When monoclinic Mo1 Na1 O6 V1 (P2_1/m) is calculated with r2SCAN, of the electrons alone, at long wavelengths, the index of refraction is 1.983 and the birefringence δ is 0.373.
We ran r2SCAN+rVV10 on Pb2CrS2Br2 (I4/mmm) and found that its ΔEf is -0.8 eV atom⁻¹.
When MgAl (Pm-3m) is calculated with r2SCAN meta-GGA, the atomic volume is 19 Å³ per atom.
We ran PBEsol, of the electrons alone, at long wavelengths on triclinic B1 Li1 O5 U1 (P1) and found that its index of refraction is 2.020 and its birefringence δ is 0.322.
We ran r2SCAN meta-GGA on trirutile Al2TeO6 and found that its electron DOS mass is 0.46 m_0, its effective electron mass mn* in the direction of lowest mass is 0.47 m_0, its heaviest principal electron mass is 0.48 m_0, its CB to CB+1 separation ΔE at the CBM k-point is 0.86 eV, its density of states effective mass of holes mdh is 1.36 m_0 and its hole effective mass in the lightest direction is 1.24 m_0.
When orthorhombic CaTiO3 is calculated with r2SCAN meta-GGA, the electronic part of the relative permittivity (εel) is 5.64, the lowest optical phonon frequency at Γ is -33 cm⁻¹ and the highest Γ-point phonon frequency including LO–TO splitting is 813 cm⁻¹. Experiment gives it an electronic permittivity of 5.7 (single crystal, infrared reflectivity fit).
When orthorhombic Cu1 P4 Si3 (Pmm2) is calculated with r2SCAN meta-GGA, the net magnetization is 0.0 μ_B/atom.
We ran r2SCAN+rVV10, averaged at 300 K on tetragonal Ag1 Na1 Se1 (P4/nmm) and found that its avg. mh* is 0.64 m_0.
When rutile (TiO2) is calculated with DD-RSH-CAM, the calculated E_gap is 4.0 eV. Measurements on it find a band gap of 3.0 eV (rutile, bulk).
We ran DFT (PBEsol) on Li2B4O7 (I41cd) and found that its ΔEf is -2.5 eV atom⁻¹. Measurements on Li2B4O7 (I41cd) find a formation enthalpy of -3390 kJ/mol (298.15 K, National Bureau of Standards selected thermochemical value).
We ran G0W0@r2SCAN on monoclinic As1 K2 S3 Tl1 (Cm) (start: r²SCAN) and found that its lowest direct r2SCAN+G0W0 bandgap is 3.76 eV and its G₀W₀/r²SCAN gap difference Eg(direct) − Eg(fundamental) is 0.33 eV.
When monoclinic Ag2 O6 Ta1 V1 (Pc) is calculated with a learned potential, harmonic, on a structure that the potential relaxed and DFT didn't, the lowest Γ-point optical phonon frequency from a machine-learned potential (negative if imaginary) is 44 cm⁻¹, the highest Γ-point phonon frequency without LO-TO splitting (machine-learning potential) is 921 cm⁻¹, the lowest phonon frequency at cell-doubling wavevectors from a machine-learning potential (negative if imaginary) is 36 cm⁻¹, the MLIP minimum phonon frequency ω_min (negative if imaginary, otherwise 0) is 0 cm⁻¹, the maximum phonon frequency (machine-learning potential) is 921 cm⁻¹ and the average vibrational frequency calculated with a machine-learned force field is 321 cm⁻¹.
We ran r2SCAN meta-GGA on CaTl5O2 (R-3m) and found that its ΔEf is -1.0 eV atom⁻¹.
When rhombohedral Cd2 P2 Se6 (R-3) is calculated with r2SCAN+rVV10, the density ρ is 5.09 g/cc, the formation energy ΔEcp relative to the most competing phases is -88 meV atom⁻¹ and the crystal binding energy relative to isolated atoms is 3.01 eV atom⁻¹. In the lab, it shows a density of 5.03 g/cm³ (rhombohedral, experimental density).
We ran DFT (PBEsol) on monoclinic Ge1 Li3 N2 Sr1 (P2_1/m) and found that its atomic volume is 13 Å³ per atom.
We ran r2SCAN meta-GGA on tetragonal Nb1 Sb1 Ti2 (P4_2/mmc) and found that its density ρ is 7.15 g/cc, its formation energy ΔEcp relative to the most competing phases is 28 meV atom⁻¹, its crystal binding energy relative to isolated atoms is 4.98 eV atom⁻¹ and its DOS at the Fermi level is 0.81 per eV per atom.
When PdGeO3 (Pmma) is calculated with r2SCAN+rVV10, the net magnetization is 0.0 μ_B/atom.
We ran r2SCAN+rVV10 on chalcopyrite CdSiAs2 (I-42d) and found that its net magnetization is 0.0 μ_B/atom.
We ran r2SCAN meta-GGA on tetragonal O2 Te1 (P-42_1m) and found that its net magnetization is 0.0 μ_B/atom.
We ran AMSET in r2SCAN on cubic Mg1 O1 (Fm-3m) (temperature: 300, carriers: electrons, doping: 19) and found that its AMSET-calculated electron mobility μe at room temperature is 234 cm²/Vs, its n-type Seebeck coefficient S (10¹⁹ cm⁻³, 300 K, AMSET) is -148 μV/K and its n-type PF_max at room temperature calculated with AMSET is 4.3 μW/(cm K²). In the lab, it shows an electron mobility of 10 cm²/(V s).
When CsAuO (I4/mmm) is calculated with r2SCAN, of the electrons alone, at long wavelengths, the index of refraction is 1.939 and the birefringence δ is 0.221.
When UReB2 (Pnma) is calculated with r2SCAN meta-GGA, the root mean square Fermi velocity is 1.58 10⁵ m/s.
We ran r2SCAN meta-GGA on tetragonal F3 N1 Rb1 V1 (P4mm) and found that its net magnetization is 0.0 μ_B/atom.
We ran r2SCAN meta-GGA on tetragonal Pb1 Th2 (I4/mcm) and found that its logarithmic moment ω_log of the Eliashberg spectral function at the r2SCAN level is 8.7 meV and its product λ⟨ω²⟩ of EPC constant and mean square phonon frequency is 28 meV².